DFT results

YPdAg4 in F-43m / BLYP / volume: 20.7 Å³ per atom
ZrPdNiAl in F-43m / mBEEF / volume: 15.2 Å³ per atom
Na3EuBi2S6 in C2/m / DFT-HSE06 / volume: 23.8 Å³ per atom
Ga2AsSb in P3m1 / HISS / volume: 25.3 Å³ per atom
NiAuSn4 in P4/mmm / DFT-HSE06 / volume: 22.6 Å³ per atom
monoclinic Ga2Se3 / r²SCAN+rVV10 / volume: 24.6 Å³ per atom [experiment: volume = 24.56 Å³/atom (diffraction)]
Cu2CdSiSSe3 in Cm, -1.6% strain applied along the [100] axis / PBE0 / volume: 21.7 Å³ per atom
ReB2 in P63/mmc / DFT-r2SCAN / volume: 8.9 Å³ per atom
LaTaO4 in Cmc21, -3.6% (010) biaxial strain / DFT-r2SCAN / volume: 13.2 Å³ per atom [experiment: unstrained LaTaO4 (Cmc21): volume = 13.63 Å³/atom (diffraction)]
La6Al2O in Fm-3m, +0.75% strain applied along the [110] axis / r²SCAN+SOC / volume: 29.0 Å³ per atom
Be2SnSiAs4 in I-4, +1.6% (110) biaxial strain / DFT-r2SCAN / volume: 21.1 Å³ per atom
Rb2CdZnAs2 in P-6m2 / PBEsol0 / volume: 29.6 Å³ per atom